Calculated properties

Q: What does DFT (r2SCAN) give for Rb2PdO2 [Immm, no. 71]?
A: The unit-cell edge length a is 3.203 Å, the lattice parameter b is 6.210 Å, the c-axis length is 9.029 Å, the volumetric mass density is 5.720 g/cm^3 and the ⟨dNN⟩ is 2.400 Å.

Q: What does LAK give for RbScGeBr6 [P312, no. 149]?
A: The volume per atom is 36.0 Å³ per atom.

Q: What does DFT (PBEsol) give for TaCuAg [P4/nmm, no. 129]?
A: The D(E) averaged from about 0.2 eV below to about 0.2 eV above EF is 0.470 states/eV per atom, the elastic tensor component C11 is 243.4 GPa, the elastic tensor component C12 is 121.2 GPa, the elastic tensor component C13 is 134.1 GPa, the elastic tensor component C33 is 183.1 GPa and the elastic tensor component C44 is 65.21 GPa.

Task: estimate the HSE06+D3(BJ) result for HfSnPtSe6 [R3].
Answer: lowest zone-centre optic mode frequency (negative when imaginary) 23.07 cm^-1

Task: estimate the SevenNet-0 (machine-learned potential) result for Ti3Mo2 [R-3m].
Answer: volume per atom 16.1 Å³ per atom

Task: estimate the DD-r²SCANH+SOC result for ScHfSbO6 [P312, no. 149].
Answer: calculated band gap Eg 5.92 eV

Task: estimate the AM05 result for ZnCd3Te4 [Pmm2].
Answer: calculated band gap Eg 0.83 eV

Q: What does DFT (r2SCAN) give for CdZn3O4 [P-4m2] (+0.5% uniaxial strain along [001])?
A: The ΔE vs. the undeformed cell is 0.049 meV per atom and the σ (uniaxial, tension positive) is 0.248 GPa.

Q: What does DFT (r2SCAN) give for TiAl [Pmma, no. 51]?
A: The total EPC strength λ is 0.342 and the 300 K electron mean free path is 4.704 nm.

Q: What does DFT (PBEsol) give for Sn3SiGe4 [Cm] (at 2 GPa)?
A: The volume per atom is 25.9 Å³ per atom.

Task: estimate the DFT (PBEsol) result for PbGe2Si5 [I-42m, no. 121].
Answer: enthalpy of formation 0.15 eV/atom

Q: What does hybrid DFT (HSE06) give for Nb3GaC2 [P63/mmc, no. 194]?
A: The D(E) averaged from about 0.4 eV below to about 0.4 eV above EF is 0.212 states/eV per atom.

Q: What does SOGGA give for Sn4PbGeS2Te4 [Cm, no. 8]?
A: The enthalpy of formation is -0.31 eV/atom.

Task: estimate the rVV10 result for Sn3TiS7Te [P3m1, no. 156].
Answer: elastic tensor component C33 34.37 GPa, elastic tensor component C44 9.43 GPa and Hill-averaged Poisson ratio 0.269

Q: What does DFT (PBEsol) give for BaSr4N2S2 [C2/m, no. 12]?
A: The volume per atom is 25.3 Å³ per atom.

Task: estimate the MACE-MPA-0 (machine-learned potential) result for Ge5SnS5Te [P3m1, no. 156] (remark: doubtful: it relaxed to a cell whose proportions differ from the given one's by over 8%).
Answer: volume per atom 23.6 Å³ per atom

Task: estimate the PBEsol+DMFT result for TiTaS3Se [P3m1, no. 156].
Answer: largest long-lived d-shell local moment in the paramagnetic state 0.068 μB, max. instantaneous d moment 1.474 μB and quasiparticle mass renormalization 1.041

Task: estimate the DFT (PBEsol) result for SnSi2Ge3 [I-4m2] (-2% uniaxial strain along [001]).
Answer: volume per atom 23.3 Å³ per atom

Task: estimate the OFR2 result for BeGa2SiN4 [I-42m].
Answer: harmonic mean of the directional hole effective masses 0.538 m₀

Q: What does DFT (PBEsol) give for B2 CoGa (ε_[001] = +2%, uniaxial)?
A: The volume per atom is 11.7 Å³ per atom.
In the lab, unstrained CoGa (Pm-3m) shows a volume of 11.92 Å³/atom (diffraction).

Task: estimate the DFT (PBEsol) result for In4AlP4Sb [Imm2, no. 44] (remark: doubtful: the gap is so narrow that the bands may be inverted).
Answer: harmonic mean of the directional hole effective masses 0.106 m₀

Task: estimate the DFT (r2SCAN) result for GaAl4Sb5 [I-4m2].
Answer: aggregate shear-wave velocity VS 2.726 km s⁻¹ and elastic-constant Debye temperature TD 291.9 K

Task: estimate the DFT (r2SCAN) result for Sr2Cr3As2O2 [I-4m2] (at 4 GPa).
Answer: magnetic moment 0.34 μB per atom

Task: estimate the DFT (LDA) result for beta-TeO3 (+0.8% biaxial strain parallel to (10-10)).
Answer: volume per atom 11.5 Å³ per atom
In the lab, unstrained TeO3 (R-3c) shows a volume of 11.35 Å³/atom (diffraction).